| formula | symmetry | case | functional | remark | result | experiment |
|---|---|---|---|---|---|---|
| Sn2Si3Ge3 | Cm | - | DFT (LDA) | - | speed of sound (shear waves, polycrystal) 3.135 km s⁻¹; θ<sub>D</sub>^el 361.4 K | - |
| Fr<sub>2</sub>RbH<sub>3</sub> | I4/mmm | -2% isotropic strain within the (100) plane | DFT-PBEsol | - | frequency of the lowest Γ-point optical mode (negative values denote imaginary frequencies) 22.91 cm^-1; ⟨ε<sub>∞</sub>⟩ 3.642; directionally averaged long-wavelength refractive index 1.908 | - |
| RbRhS2 | P-3m1 | - | DFT-PBEsol | - | frequency of the lowest Γ-point optical mode (negative values denote imaginary frequencies) 74.12 cm^-1 | - |
| ordered Li<sub>0.5</sub>K<sub>0.5</sub>AlS<sub>2</sub> | I-4 | - | PET-MAD-S 1.6 (machine-learned potential) | - | elastic constant C<sub>44</sub> 21.32 GPa; Poisson's ratio (Voigt–Reuss–Hill average) 0.300; longitudinal sound speed in the polycrystalline material 5.268 km s⁻¹; speed of sound (shear waves, polycrystal) 2.814 km s⁻¹; θ<sub>D</sub>^el 330.5 K | - |
| MgMoO<sub>4</sub> | C2/c | - | DFT (r2SCAN) | doubtful: it includes the strain energy of another functional's geometry | structural energy difference relative to the Cmcm form 31.87 meV per atom | - |
| NaLaSe<sub>2</sub> | R-3m | - | PBEsol+D3(BJ) | - | cell volume per atom 26 Å^3/atom | - |
| LiLu<sub>2</sub>RuO<sub>6</sub> | P2<sub>1</sub>/c | -1.6% [010] uniaxial strain | DFT-PBEsol | without LO-TO splitting | highest-frequency Γ mode without LO–TO splitting 677 cm^-1 | - |
| Cr<sub>2</sub>MoVN<sub>4</sub> | P3m1 | - | HSEsol+SOC | - | DOS within ~0.2 eV of E<sub>F</sub> 0.318 states/eV per atom | - |
| RhCu5 | P4/mmm | on the lattice of AuCu5 | DFT-PBEsol | - | out-of-plane (c-axis) ρλ product 14.54 10⁻¹⁶ Ω m² | - |
| HfMo2O8 | P-3m1 | - | r2SCAN+D3(BJ) | - | calculated minimum direct band gap 3.853 eV | - |
| Mn2CoAl | F-43m | - | WC | - | net magnetization 1.7 Bohr magnetons per atom | saturation moment per atom 0.5 μB (polycrystal, 5 K, SQUID magnetometry) |
| Ba<sub>3</sub>GeO | Imma | - | MACE-MPA-0 (machine-learned potential) | - | cell volume per atom 32 Å^3/atom | - |
| CaMgAu2 | P4/mmm | - | hybrid DFT (HSE06) | - | frequency of the lowest Γ-point optical mode (negative values denote imaginary frequencies) 58.49 cm^-1 | - |
| NaInSe2 | P-3m1 | -2% biaxial strain in the (0001) plane | DFT (LDA) | - | cell volume per atom 22 Å^3/atom | unstrained NaInSe2 (R-3m): volume 23.79 Å³/atom (diffraction) |
| Ba<sub>4</sub>CdTe<sub>5</sub> | I4/mmm | - | BLYP | - | calculated E<sub>g</sub> 0.7 eV | - |
| Ir3Ga2Al | P4/mmm | +0.75% biaxial strain in the (001) plane | DFT (r2SCAN) | - | lattice constant a 3.037 Å; lattice parameter c 8.982 Å; crystallographic density D<sub>x</sub> 14.90 g/cm3; average nearest-neighbor distance ⟨d<sub>NN</sub>⟩ 2.615 Å; d<sub>min</sub>(Ir–first shell) 2.607 Å; d<sub>max</sub> from Ir to its first coordination shell 2.623 Å | - |
| TiMo<sub>2</sub>Si<sub>2</sub>C<sub>5</sub> | P3m1 | - | r2SCAN-L | - | cell volume per atom 12 Å^3/atom | - |
| YAgS2 | P2/m | - | PET-OMAD-S (machine-learned potential) | - | G<sub>VRH</sub> 18.36 GPa; VRH-averaged elastic modulus E 49.85 GPa; Poisson's ratio (Voigt–Reuss–Hill average) 0.358; longitudinal sound speed in the polycrystalline material 4.138 km s⁻¹; speed of sound (shear waves, polycrystal) 1.948 km s⁻¹; θ<sub>D</sub>^el 231.6 K | - |
| TeO2 | C2 | - | DFT (r2SCAN) | doubtful: it relaxed to a cell whose proportions differ from the given one's by over 8% | static k value 17 | TeO2 (P41212): static permittivity 23.4 (single crystal, 298 K) |
| ordered Cd<sub>0.2</sub>Hg<sub>0.8</sub>Se<sub>0.4</sub>Te<sub>0.6</sub> | R3m | - | DFT-PBEsol | - | E<sub>form</sub> -0.2 eV per atom | - |
| Zr<sub>4</sub>PdAu | Cmmm | - | DFT-PBEsol | - | longitudinal sound speed in the polycrystalline material 4.526 km s⁻¹; speed of sound (shear waves, polycrystal) 2.144 km s⁻¹; θ<sub>D</sub>^el 264.6 K | - |
| Sc<sub>3</sub>AuO<sub>6</sub> | P-1 | - | DFT (r2SCAN) | - | electron band mass 1.72 m_e | - |
| CaCoMnGe<sub>2</sub> | I-4m2 | - | PBEsol+DMFT | - | calculated E<sub>g</sub> 0.0 eV | - |
| In2NSb | P3m1 | on the lattice of In2NAs | DFT-PBEsol | - | frequency of the lowest Γ-point optical mode (negative values denote imaginary frequencies) -34.85 cm^-1 | - |